DFT results

Crystal & Symmetry & Case & Functional & Remark & Result & measured \\
\hline
Ta4VW & C2/m & +2.25% shear strain between [010] and [001] & DFT (LDA) & - & density of states within about 0.2 eV of the Fermi energy 1.241 states/eV per atom & - \\
ordered In₀.₈₇₅Ga₀.₁₂₅As₀.₅Sb₀.₅ & Pm, no. 6 & - & DFT-r2SCAN & - & cell parameter a 7.699 Å; b 4.438 Å; unit-cell parameter c 14.76 Å; density 5.551 g/cm³; mean nearest-neighbor separation 2.670 Å; lattice angle β of the conventional cell 100.1 ° & - \\
Ti₂NbB₄ & Immm, no. 71 & - & DFT-r2SCAN & - & cell volume per atom 9.9 Å³ per atom & - \\
ordered K₀.₅Rb₀.₅LaO₂ & P6̄m2, no. 187 & - & DFT-r2SCAN & without LO-TO splitting & highest Γ-point phonon frequency 441 cm⁻¹ & - \\
C₁₂H₃₂N₂S₉ & C2, no. 5 & - & r2SCAN+D3(BJ) & - & heat of formation -0.16 eV/atom & - \\
CF4 & C2/c & - & r2SCAN+D3(BJ) & doubtful & cell parameter a 8.354 Å; b 4.213 Å; unit-cell parameter c 8.261 Å & a = 8.435, b = 4.32, c = 8.48 Å (diffraction, on the paper's own axes) \\
Pt₂CuAl₄ & I4/mmm, no. 139 & - & DFT (LDA) & - & density of states within about 0.2 eV of the Fermi energy 0.303 states/eV per atom & - \\
YbGa₂P₂ & P3̄m1, no. 164 & - & MACE-MPA-0 (machine-learned potential) & without LO-TO splitting & highest Γ-point phonon frequency 279 cm⁻¹ & - \\
zinc(II) selenide (ZnSe) & P4₂/mnm, no. 136 & under biaxial strain of -0.75% in the (100) plane & DFT-HSE06 & - & computed electronic band gap 2.51 eV & unstrained ZnSe (F-43m): band gap = 2.6 eV (300 K) \\
PbSnMgTe₃ & C2/m, no. 12 & C2 ordering, 57% unlike pairs & AK13 & doubtful: a label or description may not fit the structure that was computed & median of the energy distribution of optical transitions 2.764 eV & - \\
B4BiAsSb2 & Amm2 & +1.6% biaxial strain in the (001) plane, other dimensions held & DFT-r2SCAN & - & median of the energy distribution of optical transitions 4.609 eV; E_strained − E_unstrained 6.704 meV per atom; mean biaxial stress (tension positive) 3.769 GPa & - \\
Mg₄Sb₂N & I4/mmm, no. 139 & - & TM & - & density of states within about 0.2 eV of the Fermi energy 0.399 states/eV per atom & - \\
CH₃N₃O₂Se & P1̄, no. 2 & - & r2SCAN+D3(BJ) & doubtful & conduction-band effective mass 3.49 m0 & - \\
GeTiO3 & P4mm & at 12 GPa & AM05 & doubtful & conduction-band effective mass 0.90 m0 & - \\
CI3F & Pnma & on the lattice of CBr3F & rVV10 & - & computed electronic band gap 1.28 eV & - \\
YFe₂NiGa₄ & R3̄m, no. 166 & - & DFT-r2SCAN & - & compression modulus 104 GPa & - \\
CoPdHf₃Si₄ & Cm, no. 8 & - & DFT-HSE06 & - & density of states within about 0.2 eV of the Fermi energy 0.328 states/eV per atom & - \\
Nb₄Ge₂BC & P312, no. 149 & - & DFT-r2SCAN & - & density 7.682 g/cm³; mean nearest-neighbor separation 2.345 Å; cell parameter a 5.672 Å; unit-cell parameter c 12.56 Å; average of the 12 shortest interatomic distances from the Ge site 2.991 Å & - \\
Fe5Co2Pt & R3m & +3% biaxial strain in the (0001) plane & DFT-HSE06 & - & cell volume per atom 13.3 Å³ per atom & - \\
strontium orthovanadate (Sr₃V₂O₈) & C2, no. 5 & - & DFT-HSE06 & - & computed smallest direct gap 5.434 eV & Sr3V2O8 (rhombohedral, R-3m): optical gap = 3.85 eV (fundamental absorption boundary, optical absorption) \\
Ti₂AlC MAX phase & - & - & HSE03 & - & cell volume per atom 13.7 Å³ per atom & - \\
LaYScAlO6 & R3 & +0.8% biaxial strain in the (0001) plane & DFT-PBEsol & - & ε(0) 25.1 & - \\
wolframite-type nickel molybdate & - & under biaxial strain of -2% in the (001) plane & DFT-r2SCAN & - & net magnetic moment μ 0.33 μB/atom & - \\
Sr₂CN₂H₂ & P3̄m1, no. 164 & - & rSCAN & - & conduction-band effective mass 0.87 m0 & - \\
plutonium monosulfide (PuS) & P6₃/mmc, no. 194 & initial structure: wurtzite & DFT (LDA) & doubtful: it includes the strain energy of another functional's geometry & ΔE (vs. Pm3̄m phase) 93.07 meV per atom & - \\
Sc₄Bi₂PSe & P4/mmm, no. 123 & - & DFT (LDA) & - & computed electronic band gap 0.00 eV & - \\
Pb₃P₂Se₆ & P3̄, no. 147 & - & DFT-r2SCAN & - & conduction-band effective mass 0.40 m0 & - \\
Rh₄Ir & R3̄m, no. 166 & - & DFT-PBEsol & without LO-TO splitting & highest Γ-point phonon frequency 243 cm⁻¹ & - \\
Na₂ScAsSe₂S₂ & P2/m, no. 10 & - & optPBE-vdW & - & heat of formation -1.18 eV/atom & - \\
Cs2KCrBrCl5 & I4mm & - & DFT-PBEsol & - & cell volume per atom 30.1 Å³ per atom & - \\
RhAlCu₂ & Pmm2, no. 25 & under biaxial strain of -2% in the (001) plane & DFT-HSE06 & - & cell volume per atom 12.7 Å³ per atom & - \\
SrPdH₆ & R3̄m, no. 166 & - & DSH & - & computed smallest direct gap 4.003 eV; median of the energy distribution of optical transitions 6.636 eV & - \\